DFT results

At the r2SCAN level, tetragonal Y3Ta2N6 (I4/mmm) shows an E_f of -1.59 eV per atom.

At the r2SCAN level, monoclinic CsTaVO5 (C2/m) shows a ρ of 5.97 g/cm³ and a cohesion energy of 6.22 eV per atom.

According to r2SCAN+rVV10, trigonal K5NaP2 (P3m1) has a magnetization M of 0.00 μB per atom.

At the r2SCAN level, Rh2MnSi (Pnma) shows a magnetization M of 0.00 μB per atom.

At the r2SCAN+rVV10 level, monoclinic LiB(OH)4 (P21) shows a calculated direct band gap of 6.23 eV.

According to r2SCAN, orthorhombic CuPtO2 (Pmmm) has a max. atomic moment of 0.41 μ_B, a magnetization of 0.00 T, a modulus of the electron spin polarization P(EF) of 0.0 % and an energy change from FM to the most stable non-FM ordering of -14 meV per magnetic atom.

At the HSE06 level, K2NiO2 (I4/mmm) shows a calculated bandgap of 3.96 eV.

At the r2SCAN+rVV10 level, tetragonal CuAlGe2P4 (I-4) shows an E_f of -0.29 eV per atom.

According to r2SCAN+rVV10, trigonal La2CCl2 (P-3m1) has a magnetization M of 0.00 μB per atom.

According to r2SCAN+rVV10, Cs2KYBr6 (C2/c) has a magnetization M of 0.00 μB per atom.

At the r2SCAN+rVV10 level, monoclinic V2O5 (C2/m) shows a calculated band gap of the free-standing monolayer of 2.43 eV.

At the r2SCAN level, Ca2MnNiSi2 (P4/nmm) shows an E_f of -0.55 eV per atom.

According to r2SCAN, monoclinic NaMnF4 (P21/c) (remark: the magnetic order is undecided) has a max. atomic moment of 3.23 μ_B, a magnetization of 0.60 T and an energy change from FM to the most stable non-FM ordering of 0.0 meV per magnetic atom. When it is measured, the ordered moment is 3.52 μB (for Mn, neutron diffraction).

At the r2SCAN+rVV10 level, rhombohedral Lu2TaN3I2 (R3m) shows a volume of 19.6 Å³ per atom.

At the r2SCAN+U level, monoclinic FeVMoO7 (P21/c) shows a max. atomic moment of 3.97 μ_B, a magnetization of 0.00 T and an energy change from FM to the most stable non-FM ordering of -4 meV per magnetic atom. Measurements on FeVMoO7 (P-1) find an ordered moment of 4 μB (for Fe, at 4 K, by neutron diffraction).

At the optB86b-vdW level, LaF3 (P63/mmc) shows a magnetization M of 0.00 μB per atom.